Calculations on Ca3MgPBiI2 (space group Pm) with r2SCAN yield a harmonic mean of the directional hole effective masses of 0.470 m₀. With PBEsol, we obtain for CdSnSeTe (space group P4mm, tetragonal) a frequency of the lowest Γ-point optical mode (negative values denote imaginary frequencies) of 36.27 1/cm. Calculations on CaSiF6 (space group Fm-3m, #225) with SCAN+rVV10 yield a cell volume per atom of 15 A^3/atom. With r2SCAN, we obtain for Ta10ZrV (space group C2/m) a cell volume per atom of 18 A^3/atom. With PBEsol, we obtain for NiCaC<sub>2</sub> (space group Amm2, orthorhombic) a polycrystalline transverse sound velocity of 4.355 km s⁻¹ and a Debye temperature from elastic constants of 623.7 K. Calculations on NaAuI2 (space group P63/mmc) with MS2 yield a calculated VBM–CBM gap of 3.0 eV. With r2SCAN, we obtain for Sn2Ge2PAs3 (space group C2) a cell volume per atom of 25 A^3/atom. Calculations on tetragonal AgCuIn2Te4 (space group I-42m, #121) (+2% (001) biaxial strain, out-of-plane dimension fixed) with PET-OMat-S (machine-learned potential) (remark: without LO-TO splitting) yield an ω<sub>max</sub>(Γ) of 154 1/cm. With vdW-DF-cx, we obtain for PtVSi (space group P6<sub>3</sub>/mmc, hexagonal) an electronic DOS in a window of about ±0.2 eV centered on the Fermi energy of 1.003 states/eV per atom, a spin polarization near the Fermi level of 34.16 % and a largest on-site spin moment of 0.574 Bohr magnetons. With LDA, we obtain for Ti<sub>4</sub>PN<sub>2</sub>S (space group P-6m2, hexagonal) an electronic DOS in a window of about ±0.2 eV centered on the Fermi energy of 0.356 states/eV per atom. Calculations on RuLiF<sub>6</sub> (space group R-3, rhombohedral) with M11 yield a calculated VBM–CBM gap of 9.8 eV. With HSE06, we obtain for AgKO<sub>2</sub> (space group Pmmm, orthorhombic) a calculated VBM–CBM gap of 2.3 eV. With LDA, we obtain for ZnMgO<sub>2</sub> (space group P-6m2, hexagonal) (+2.4% [1-100] uniaxial strain) a calculated minimum direct energy gap of 2.028 eV. In experiments on ZnMgO2 (alloy, P63mc), the band gap is 4.5 eV (film). Calculations on MoW<sub>4</sub>NbC<sub>6</sub> (space group P-6m2, hexagonal) with PBEsol (remark: without LO-TO splitting) yield an ω<sub>max</sub>(Γ) of 746 1/cm. Calculations on In2Ga5P3As4 (space group R3m) with PET-OMAD-S (machine-learned potential) yield a cell volume per atom of 23 A^3/atom. With HSE06, we obtain for Sc<sub>2</sub>CS (space group R3m, rhombohedral) ((0001) biaxial strain, ε = +1%) a calculated minimum direct energy gap of 1.444 eV. Calculations on BeHgCd<sub>2</sub>S<sub>4</sub> (space group R3m, rhombohedral) with PBEsol yield a calculated VBM–CBM gap of 0.8 eV. Calculations on HfZrS4 (space group C2/m) (-4.5% uniaxial strain along [010], other dimensions held) with rev-vdW-DF2 yield an E<sub>strain</sub> of 21.70 meV atom⁻¹ and a uniaxial normal stress (compression negative) of -6.958 GPa. With PBEsol, we obtain for InCsBr<sub>2</sub> (space group R-3m, rhombohedral) an elastic constant C<sub>33</sub> of 19.93 GPa, an elastic constant C<sub>44</sub> of 11.39 GPa, a Poisson's ratio (Voigt–Reuss–Hill average) of 0.342, a longitudinal wave velocity of the polycrystalline aggregate of 2.409 km s⁻¹, a polycrystalline transverse sound velocity of 1.182 km s⁻¹ and a Debye temperature from elastic constants of 115.4 K. With r²SCAN+D3(BJ), we obtain for PdV<sub>2</sub>SrO<sub>8</sub> (space group P-3, trigonal) a frequency of the lowest Γ-point optical mode (negative values denote imaginary frequencies) of 67.40 1/cm, an average high-frequency dielectric constant of 5.437, a mean long-wavelength refractive index of 2.332 and a double refraction (n<sub>e</sub> − n<sub>o</sub>) of -0.224. Calculations on PdCu2 (space group C2/m) with MACE-MPA-0 (machine-learned potential) yield a frequency of the lowest Γ-point optical mode (negative values denote imaginary frequencies) of 100.3 1/cm. Calculations on In<sub>2</sub>Pd (space group Fm-3m, cubic) with HSE06 yield an electronic DOS in a window of about ±0.2 eV centered on the Fermi energy of 0.320 states/eV per atom and a ⟨v<sub>F</sub>⟩ of 13.90 10⁵ m/s. With r2SCAN, we obtain for Nb2Ru (space group C2/m) an electronic DOS in a window of about ±0.4 eV centered on the Fermi energy of 0.836 states/eV per atom and a maximum phonon frequency at Γ (simulation cell) of 262.2 1/cm. With r2SCAN, we obtain for Sc<sub>2</sub>O<sub>2</sub>Se (space group P-3m1, trigonal) a calculated VBM–CBM gap of 1.4 eV. With HSE06, we obtain for Sn<sub>3</sub>Mg<sub>4</sub>GeAs<sub>8</sub> (space group P1, triclinic) a cell volume per atom of 27 A^3/atom. Calculations on 1T-VSe<sub>2</sub> ((0001) biaxial strain, ε = -0.8%) with rVV10 yield a cell volume per atom of 21 A^3/atom. With AM05, we obtain for GaAlAu<sub>4</sub>Mg<sub>2</sub>Ca<sub>2</sub> (space group C222, orthorhombic) a cell volume per atom of 21 A^3/atom. Calculations on SnCaPb<sub>2</sub>Te<sub>4</sub> (space group P2/m, monoclinic) with PET-OMat-S (machine-learned potential) yield a frequency of the lowest Γ-point optical mode (negative values denote imaginary frequencies) of 11.01 1/cm. With r2SCAN, we obtain for Ba2SrCu3O6 (space group C2/m) (+1.6% biaxial strain in the (100) plane) a unit cell dimension a of 9.204 Å, a lattice constant b of 5.674 Å, a c-axis lattice parameter of 6.789 Å, a theoretical density of 6.088 g/cm^3, a ⟨d<sub>NN</sub>⟩ of 2.162 Å and a shortest O–neighbor distance in the first coordination shell of 1.988 Å. Calculations on MgYB<sub>4</sub> (space group P6/mmm, hexagonal) (superlattice with a 2 + 2 repeat) with PET-OMAD-S (machine-learned potential) yield an enthalpy of formation of -0.4 eV per atom. With r2SCAN, we obtain for In<sub>2</sub>YKI<sub>2</sub>Cl<sub>4</sub> (space group P1, triclinic) (remark: doubtful: the cell and its end members may not have kept one structure) a mixing enthalpy with respect to R3 KYIn<sub>2</sub>Cl<sub>6</sub> and R3 KYIn<sub>2</sub>I<sub>6</sub> of -1.149 meV atom⁻¹. Calculations on AuIrLa (space group P-6m2, hexagonal) with PET-OMat-S (machine-learned potential) yield a cell volume per atom of 24 A^3/atom.